Calculated properties

Calculations on tetragonal Ca₄BaTe₅ (space group I4/mmm) with GGA-PBEsol (remark: doubtful) yield a mean electronic relative permittivity of 6.781 and a long-wavelength refractive index (mean over directions) of 2.604. Calculations on trigonal CaZn₇O₈ (space group P3m1) (+2.25% biaxial strain in (101̄0), no Poisson relaxation) with GGA-PBEsol (remark: doubtful) yield a mean electronic relative permittivity of 4.949 and a long-wavelength refractive index (mean over directions) of 2.225. Calculations on tetragonal Ba₃CaSe₄ (space group P4/mmm) with DFT-LDA yield a mean electronic relative permittivity of 5.547, a long-wavelength refractive index (mean over directions) of 2.355 and a birefringence (extraordinary less ordinary index) of 0.004. Calculations on α-cristobalite GaPO₄ with r2SCAN meta-GGA yield a mean electronic relative permittivity of 2.456 and a long-wavelength refractive index (mean over directions) of 1.567. In experiments on GaPO4 (P3121), the electronic permittivity is 2.57 (optical). In experiments on GaPO4 (quartz type, P3121), the refractive index is 1.603 (at 589 nm). Calculations on beta-Al₂TiO₅ (space group Cmcm) with AK13 yield a mean electronic relative permittivity of 3.775 and a long-wavelength refractive index (mean over directions) of 1.943. In experiments on it, the refractive index is 2.025 (at 589 nm, least principal value). Calculations on Al2GeTe (space group I-42d) (+2.25% shear strain between [100] and [001]) with GGA-PBEsol (remark: doubtful) yield a mean electronic relative permittivity of 11.89 and a long-wavelength refractive index (mean over directions) of 3.448. Calculations on hexagonal LaScO₃ (space group P6̄m2) with GGA-PBEsol yield a mean electronic relative permittivity of 4.006 and a long-wavelength refractive index (mean over directions) of 2.002. Measurements on LaScO3 (Pnma) find a refractive index of 2.15 (film, ellipsometry at 400 nm). Calculations on Na2LiO3 (space group Cm) with GGA-PBEsol yield a mean electronic relative permittivity of 2.630 and a long-wavelength refractive index (mean over directions) of 1.622. Calculations on Ba2V2O7 (space group C2/m) with GGA-PBEsol yield a mean electronic relative permittivity of 3.571 and a long-wavelength refractive index (mean over directions) of 1.890. Calculations on orthorhombic BaCa₅HfO₈ (space group Immm) with GGA-PBEsol yield a mean electronic relative permittivity of 3.766 and a long-wavelength refractive index (mean over directions) of 1.941. Calculations on orthorhombic TiSn₃O₈ (space group Immm) with r2SCAN meta-GGA yield a mean electronic relative permittivity of 4.664 and a long-wavelength refractive index (mean over directions) of 2.159. Calculations on Mg2CdZnSe3S (space group Cm) with GGA-PBEsol yield a mean electronic relative permittivity of 5.716 and a long-wavelength refractive index (mean over directions) of 2.391. With r2SCAN meta-GGA, we obtain for rhombohedral Y₂LuAlO₆ (space group R3̄) a mean electronic relative permittivity of 3.986, a long-wavelength refractive index (mean over directions) of 1.997 and a birefringence (extraordinary less ordinary index) of -0.133. Calculations on NaCdIrH6 (space group F-43m) (on the lattice of NaMgIrH6) with DFT-LDA yield a mean electronic relative permittivity of 5.366, a long-wavelength refractive index (mean over directions) of 2.316 and a birefringence (extraordinary less ordinary index) of 0.000. Calculations on SnZnTe2 (space group R3m) with EV93 (remark: doubtful) yield a mean electronic relative permittivity of 10.18 and a long-wavelength refractive index (mean over directions) of 3.191. With r2SCAN meta-GGA, we obtain for orthorhombic AgSbSe₂ (space group Pnma) (same cell size and shape as AgSbS₂) a mean electronic relative permittivity of 13.55 and a long-wavelength refractive index (mean over directions) of 3.681. With GGA-PBEsol, we obtain for tetragonal KNaMg₂P₂ (space group P4mm) a mean electronic relative permittivity of 6.648, a long-wavelength refractive index (mean over directions) of 2.578 and a birefringence (extraordinary less ordinary index) of -0.253. With GGA-PBEsol, we obtain for K2C4N4IBr (space group C2/m) a mean electronic relative permittivity of 2.511 and a long-wavelength refractive index (mean over directions) of 1.585. Calculations on zinc-blende BeSe (space group F4̄3m) with PBEsol+D3(BJ) yield a mean electronic relative permittivity of 6.165, a long-wavelength refractive index (mean over directions) of 2.483 and a birefringence (extraordinary less ordinary index) of 0.000. Experimentally, it has an electronic permittivity of 6.1. Calculations on triclinic BeZn₃Cd₂S₄Se₂ (space group P1) with r2SCAN meta-GGA yield a mean electronic relative permittivity of 5.705 and a long-wavelength refractive index (mean over directions) of 2.389. With GGA-PBEsol, we obtain for rhombohedral HgBe₄SSe₄ (space group R3m) (remark: doubtful) a mean electronic relative permittivity of 7.363 and a long-wavelength refractive index (mean over directions) of 2.713. With r2SCAN meta-GGA, we obtain for NaLa2NbO6 (space group R3) a mean electronic relative permittivity of 4.280, a long-wavelength refractive index (mean over directions) of 2.069 and a birefringence (extraordinary less ordinary index) of -0.062. Calculations on trigonal Na₃IF₂ (space group P3̄m1) with GGA-PBEsol (remark: doubtful) yield a mean electronic relative permittivity of 2.828 and a long-wavelength refractive index (mean over directions) of 1.682. With AM05, we obtain for monoclinic YHSSe (space group P2₁/m) a mean electronic relative permittivity of 6.404 and a long-wavelength refractive index (mean over directions) of 2.530. With r2SCAN meta-GGA, we obtain for Li3BrCl2 (space group Imm2) a mean electronic relative permittivity of 2.494 and a long-wavelength refractive index (mean over directions) of 1.579. With DFT-LDA, we obtain for tetragonal Li₂HgBr₄ (space group I4̄2m) (P = 1 GPa) a mean electronic relative permittivity of 3.827, a long-wavelength refractive index (mean over directions) of 1.956 and a birefringence (extraordinary less ordinary index) of -0.012. Calculations on SnGeS4 (space group I-4) with r2SCAN meta-GGA yield a mean electronic relative permittivity of 5.200, a long-wavelength refractive index (mean over directions) of 2.280 and a birefringence (extraordinary less ordinary index) of 0.057. With r2SCAN meta-GGA, we obtain for monoclinic Ba₄AsSbBr₂ (space group P2/m) (remark: doubtful) a mean electronic relative permittivity of 5.550 and a long-wavelength refractive index (mean over directions) of 2.356. With GGA-PBEsol, we obtain for trigonal Mg₂CdO₃ (space group P3̄m1) a mean electronic relative permittivity of 4.218, a long-wavelength refractive index (mean over directions) of 2.054 and a birefringence (extraordinary less ordinary index) of 0.020. With GGA-PBEsol, we obtain for Li2TeS (space group Cm) (remark: doubtful: it relaxed to a cell whose proportions differ from the given one's by over 8%) a mean electronic relative permittivity of 12.37 and a long-wavelength refractive index (mean over directions) of 3.517. With HLE16, we obtain for NaCaAs (space group F-43m) a mean electronic relative permittivity of 5.248, a long-wavelength refractive index (mean over directions) of 2.291 and a birefringence (extraordinary less ordinary index) of 0.000. Calculations on monoclinic Cs₃K₃BrCl₂I₃ (space group Cm) with GGA-PBEsol yield a mean electronic relative permittivity of 2.776 and a long-wavelength refractive index (mean over directions) of 1.666.